First-principles data

Formula; Symmetry; Case; Theory; Remark; Result; experiment
In₂CO; P3m1; -; SevenNet-l3i5 (machine-learned potential); -; mean atomic volume 16.8 Å3/atom; -
AlSn; P-6m2; -; DFT (PBE); -; "DOS within ~0.2 eV of EF 0.407 states/eV per atom; shear modulus (VRH average) 17.35 GPa; E_Hill 46.42 GPa; νH 0.338; longitudinal wave speed cL in a polycrystal 3.860 km/s; S-wave velocity of the polycrystalline material 1.908 km/s"; -
CuZnO₂; C2/m; -; DFT (PBE); -; mean atomic volume 9.9 Å3/atom; -
Ba2ZrTiO6; P4/mmm; -; DFT (PBEsol); -; heat of formation -3.27 eV/atom; -
L21 NbFe₂Al; -; -; MACE-MPA-0 (machine-learned potential); -; mean atomic volume 13.0 Å3/atom; -
L12 Cu₃Ag; -; -; EAM (force field); -; lowest optical phonon frequency at Γ (imaginary shown as negative) 128.4 cm^-1; -
Ga₃AlN₂As₂; Cmm2; -1% biaxial strain in the (001) plane; DFT (PBEsol); -; "largest Ga–ligand distance in the first coordination shell 2.059 Å; out-of-plane strain ε⊥ for the (001) orientation 1.197 %"; -
hexagonal InGaO₃; -; at 3 GPa; DFT (PBEsol); -; mean atomic volume 11.4 Å3/atom; InGaO3 (P63/mmc) at ambient pressure: volume 11.42 Å³/atom (diffraction)
ferroelectric orthorhombic hafnium dioxide; -; -; DFT (r2SCAN); doubtful: it includes the strain energy of another functional's geometry; energy difference ΔE with respect to the fluorite structure -61.54 meV per atom; -
SrAg₄AsSb; R3m; -0.8% uniaxial strain along [0001]; r2SCAN+rVV10; -; DOS within ~0.2 eV of EF 0.127 states/eV per atom; -
SnWO₅; Pmc2₁; +1.6% biaxial strain in the (100) plane, other dimensions held; DFT (PBE); -; CBM effective mass 0.87 m_e; -
simple cubic arsenic; -; -; PET-OMat-S (machine-learned potential); -; mean atomic volume 20.4 Å3/atom; As (R-3m): volume 21.52 Å³/atom (299 K, diffraction)